Simulation summary

K2NaTiOF5 (I4mm), (100) surface, 11.7 Å film by HSE12s => calculated bandgap 6.36 eV
trigonal Sn2ZrHf2Se10 (P-3m1, no. 164), neutral Se on the Sn site, supercell size: 45 atoms by r2SCAN+D3(BJ) => mean radial shift ⟨Δr⟩ of the defect's first neighbours (negative if inward) -0.032 Å, largest host-atom relaxation distance 0.035 Å
Pt3Ni5 (Cmmm), neutral O interstitial, 32-atom cell by optPBE-vdW => density of states N(E) averaged over approximately EF ± 0.4 eV 1.543 states/eV per atom, spin polarisation near the Fermi level -36.24 %, highest spin moment of any atom 0.661 μ_B
trigonal PtNbHfS6 (P3m1, no. 156), neutral interstitial Li atom, 36-atom host supercell, chemical potentials taken from the elemental phases by rVV10 => ΔEf -1.88 eV
orthorhombic GaZn3Mo2Ta4 (Amm2, no. 38) by DFT-PBEsol => heat of formation -0.01 eV per atom
InNaSi2O6 pyroxene, (001) facet, 10.3 Å thin film by DFT-PBEsol => EA 4.58 eV
monoclinic ordered Cd0.2Zn0.8Se0.4Te0.6 (Cm, no. 8) by PET-OMAD-S (machine-learned potential) => wavenumber of the lowest-lying optical phonon at the Brillouin zone centre (negative if imaginary) 40.07 1/cm
Sr3Mg2Cd2La (I4mm) by DFT-r2SCAN => heat of formation -0.20 eV per atom
monoclinic ordered In0.3Ga0.5Al0.2As0.2Sb0.8 (Pm, no. 6) by DFT-PBEsol => heat of formation -0.12 eV per atom
beta-magnesium molybdate by BLYP (remark: doubtful: it includes the strain energy of another functional's geometry) => heat of formation -2.49 eV per atom [experimental value: formation enthalpy -1400 kJ/mol (298 K, Kubaschewski's thermochemical tables)]
pašavaite (Pb2Pd3Te2), neutral interstitial B atom, 28-atom host supercell, chemical potentials taken from the elemental phases by DFT-r2SCAN => ΔEf 1.82 eV
orthorhombic Ir5Cr (Cmmm, no. 65), (010) facet, 11.4 Å thin film by DFT-r2SCAN => net spin moment 0.22 μB per atom
Cd2HgSSe2 (P3m1), Te substituting for Se (next to 1 Cd and 3 Hg), 1 in 8 by DFT-HSE06 => substitutional energy 0.31 eV
tetragonal AgNbHf2 (P4/mmm, no. 123) by DFT-r2SCAN => density of states N(E) averaged over approximately EF ± 0.2 eV 0.946 states/eV per atom, average Fermi velocity 3.838 10⁵ m/s
inverse Heusler GaCoMn2 (F-43m, no. 216), Zn-for-Mn substitution (next to 4 Co and 4 Mn), sublattice concentration 1/16 by PET-OMat-S (machine-learned potential) => substitutional energy 0.63 eV
tetragonal Au2SiTe4 (I-42m, no. 121), (101) facet, 15.6 Å thin film by DFT-HSE06 (remark: doubtful: it includes the strain energy of another functional's geometry) => γ_surf 0.16 J/m^2
hexagonal ordered CrW0.5Mo0.5N2 (P-6m2, no. 187), (11-20) facet, 5.6 Å thin film by DFT-HSE06 (remark: doubtful: the cells may be in different spin or electronic states, so their differences needn't come from the stated change) => work function Φ 4.40 eV
rhombohedral BiRhMg2O6 (R3, no. 146), Ti-for-Rh substitution, sublattice concentration 1/4 by DFT-r2SCAN => lattice parameter a 5.270 Å, cell length c 14.10 Å, average distance from the dopant site to its 6 nearest neighbors 1.995 Å, relative change in volume per atom 0.319 %
tetragonal Cu2Pt3 (P4/m, no. 83), (110) facet, 8.6 Å thin film by rev-vdW-DF2 => work function Φ 5.15 eV
monoclinic ordered In0.4Al0.6P0.6As0.4 (Cm, no. 8), (010) facet, 6.1 Å thin film by DFT-HSE06 => calculated bandgap 1.13 eV
tetragonal SrCrO4 (strontium chromate) (I4_1/a, no. 88), (001) facet, 12.3 Å thin film by DFT-HSE06 => EA 4.12 eV
InGa2AlAs4 (P-42m), Sn substituting for In, 1 in 4 by SCAN+rVV10 (remark: doubtful: it includes the strain energy of another functional's geometry) => substitutional energy 1.38 eV
V5Ru2 (C2/m) by rVV10 (remark: doubtful: it includes the strain energy of another functional's geometry) => heat of formation -0.28 eV per atom
trigonal Ni2HfAs2 (P-3m1, no. 164), neutral Hf on the Ni site, 30-atom host supercell, chemical potentials taken from the elemental phases by AM05 (remark: doubtful: it includes the strain energy of another functional's geometry) => ΔEf -0.12 eV
cubic SnTi3C (Pm-3m, no. 221) by MACE-MPA-0 (machine-learned potential) => polycrystalline shear modulus in the Voigt-Reuss-Hill approximation 69.86 GPa, Young's modulus E in the Hill approximation 178.8 GPa, elastic stiffness constant C11 235.7 GPa, elastic stiffness constant C12 85.39 GPa, elastic stiffness constant C44 66.52 GPa, Voigt-Reuss-Hill Poisson ratio ν_VRH 0.280
monoclinic Nb2PdSe6 (C2/m, no. 12) by rVV10 => heat of formation -0.65 eV per atom
RuIr4 (I4/m), (100) surface, 15.1 Å film by DFT-r2SCAN => density of states N(E) averaged over approximately EF ± 0.2 eV 1.059 states/eV per atom
tetragonal VZr3HfN5 (I4mm, no. 107), (110) facet, 9.0 Å thin film by HSE12s (remark: not the ground state) => net spin moment 0.25 μB per atom
NbMo3S7Se (Cm), neutral S vacancy (site 2 of 7), 24-atom cell by BEEF-vdW => density of states N(E) averaged over approximately EF ± 0.4 eV 0.370 states/eV per atom
Ca3Ag2F8 (P2/m) by OFR2 (remark: doubtful: it includes the strain energy of another functional's geometry) => heat of formation -2.90 eV per atom
EuZn2Sn2 (P4/nmm), (100) surface, 9.1 Å film by DFT-r2SCAN => work function Φ 3.88 eV
rhombohedral V3HfC4 (R-3m, no. 166), (11-20) facet, 7.5 Å thin film by r2SCAN+SOC => calculated bandgap 0.00 eV